DFT results

AgC6F5 (Cmcm) was studied in LDA, where its average electron effective mass equals 1.43 m₀.
Within PET-MAD-S 1.6 (machine-learned potential), Hf4RhCu (Cmmm) is found to have a Hill shear modulus of 55.66 GPa, a VRH Young's modulus of 145.4 GPa, an isotropic Poisson ratio (VRH) of 0.306, a longitudinal sound velocity vl (polycrystalline) of 3.890 km/s, an aggregate shear-wave velocity VS of 2.057 km/s and a Debye temperature ΘD from the average sound velocity of 258.7 K.
SrCa3Pt2Pd (R-3m) (R-3m order with 25% unlike pairs) was studied in PBEsol, where its ΔEf equals -0.69 eV atom⁻¹.
HgSnSeTe (P3m1) was studied in rVV10, where its V/N equals 34.2 Å³ per atom.
NbSnPtS6 (P3m1) was studied in r2SCAN+rVV10, where its V/N equals 20.5 Å³ per atom.
Experimentally, unstrained Bi2Te3 (R-3m) has a hole mass of 0.21 m_e (300 K). Within HLE17, tellurobismuthite (bismuth telluride) (+0.8% axial strain in the [0001] direction) is found to have a harmonic average of the effective mass of holes over crystal directions of 0.234 m₀.
Within GFN1-xTB (tight binding), Ir9Pt (P-6m2) is found to have a V/N of 15.7 Å³ per atom.
krypton (Kr) (Fm-3m) was studied in HSE06+D3, where its V/N equals 54.6 Å³ per atom.
V2CrMo (P4/mmm) (on the lattice of V2CrMn) was studied in MS-B86bl, where its D(E) averaged from about 0.2 eV below to about 0.2 eV above EF equals 0.650 states/eV per atom, its average Fermi velocity equals 6.385 10⁵ m/s and its largest single-site spin moment (m_max) equals 0.000 μB.
InGe2 (I4/mmm) was studied in vdW-DF3-opt1, where its D(E) averaged from about 0.2 eV below to about 0.2 eV above EF equals 0.447 states/eV per atom and its average Fermi velocity equals 11.06 10⁵ m/s.
Within PBEsol, HoIn2O4Cl (P4/mmm) is found to have a ΔEf of -1.87 eV atom⁻¹.
Within PET-OMat-S (machine-learned potential), CoPtGe8 (C222) (remark: without LO-TO splitting) is found to have a highest-frequency Γ mode without LO–TO splitting of 251 1/cm.
Within r2SCAN+rVV10, SnSbF5 (P1) (remark: doubtful: it includes the strain energy of another functional's geometry) is found to have a ΔEf of -2.47 eV atom⁻¹.
Within r2SCAN, InGa6As3Sb4 (R3m) is found to have a V/N of 27.1 Å³ per atom.
Within LDA, VSnPt2S8 (P3m1) is found to have a D(E) averaged from about 0.4 eV below to about 0.4 eV above EF of 0.287 states/eV per atom, a spin polarization around the Fermi energy of 60.31 % and a largest single-site spin moment (m_max) of 1.229 μB.
MgGe2 (R-3m) was studied in LDA, where its bulk modulus K equals 56 GPa.
Hf2V3Rh (R-3m) was studied in AM05, where its ΔEf equals -0.36 eV atom⁻¹.
Within PBEsol, NpIr2 (R-3m) is found to have a ΔEf of -0.28 eV atom⁻¹.
SbTl3 (Pm-3m) was studied in PBEsol, where its V/N equals 28.6 Å³ per atom.
ZrHf2S (Cmcm) was studied in HSE06, where its Debye temperature ΘD from the average sound velocity equals 308.7 K.
Experimentally, unstrained Co0.6Ni0.4 (alloy, Fm-3m) has a saturation moment per atom of 1.33 μB. Co3Ni2 (P4/mmm) (ε_biax = +2.25% in the (110) plane) was studied in HSE03, where its magnetic moment equals 1.42 Bohr magnetons per atom.
Within MACE-MPA-0 (machine-learned potential), Sb3GaN4 (P3m1) (remark: doubtful: it relaxed to a cell whose proportions differ from the given one's by over 8%) is found to have a V/N of 20.9 Å³ per atom.
Hf2Ru3N5 (I4/mmm) (fixed Hf2Ti3N5 cell) was studied in LDA, where its D(E) averaged from about 0.2 eV below to about 0.2 eV above EF equals 0.670 states/eV per atom and its spin polarization around the Fermi energy equals 3.29 %.
Within rev-vdW-DF2, Ta2Mo3 (C2/m) is found to have a V/N of 16.4 Å³ per atom.
ScPtAuCu (Pmmm) (ε_biax = +0.75% in the (001) plane) was studied in HSE06, where its D(E) averaged from about 0.2 eV below to about 0.2 eV above EF equals 0.447 states/eV per atom and its average Fermi velocity equals 5.674 10⁵ m/s.
Within PBEsol, Sr2Ca2Sb2Se (I4/mmm) (fixed Sr2Ca2Sb2S cell) is found to have an average electron effective mass of 0.23 m₀.
Within LDA, FeGa2Al6 (P-62m) (up-up-down spin configuration) is found to have a magnetic moment of 0.01 Bohr magnetons per atom.
Within r2SCAN, La6SbBi5 (C2/m) (+1.5% axial strain in the [100] direction) is found to have a maximum distance from Sb to its first-shell neighbors of 3.314 Å and a mean transverse strain ε_trans of -0.432 %.
When Co (P63/mmc) is measured, the band gap is 0 eV (a metal, no gap). Within HSE06, α-cobalt (P6_3/mmc) (parallel spins) is found to have a computed VBM–CBM gap of 0.00 eV.
Y2Zn2Cu (C2/m) was studied in r2SCAN, where its D(E) averaged from about 0.2 eV below to about 0.2 eV above EF equals 0.669 states/eV per atom, its Hill shear modulus equals 27.12 GPa, its VRH Young's modulus equals 72.27 GPa, its isotropic Poisson ratio (VRH) equals 0.332, its longitudinal sound velocity vl (polycrystalline) equals 4.236 km/s and its aggregate shear-wave velocity VS equals 2.123 km/s.
Ca2AgPd3Al4 (P-4m2) was studied in r2SCAN, where its ρ equals 5.284 g/cm³, its avg. NN distance rNN equals 2.666 Å, its cell length a equals 4.351 Å, its c equals 10.21 Å and its average distance from the Ca site to its 18 nearest neighbors equals 3.394 Å.
Within optB86b-vdW+SOC, Fe13CoIr2 (P4/mmm) is found to have a D(E) averaged from about 0.4 eV below to about 0.4 eV above EF of 0.921 states/eV per atom, a largest single-site spin moment (m_max) of 2.454 μB and a largest single-atom μ_orb (magnitude) of 0.078 μB.